Calculated properties

At the r2SCAN level, HCu2PO5 (Pnnm) shows a theoretical widest DOS gap near the Fermi level EF of 2.103 eV and a theoretical electronic gap between occupied and empty levels of 0.401 eV. In experiments on it, the band gap is 3.2 eV (powder).
At the HSE06@PBE level, RbBF4 (Cmcm, no. 63) shows a theoretical widest DOS gap near the Fermi level EF of 9.746 eV and a theoretical electronic gap between occupied and empty levels of 9.746 eV.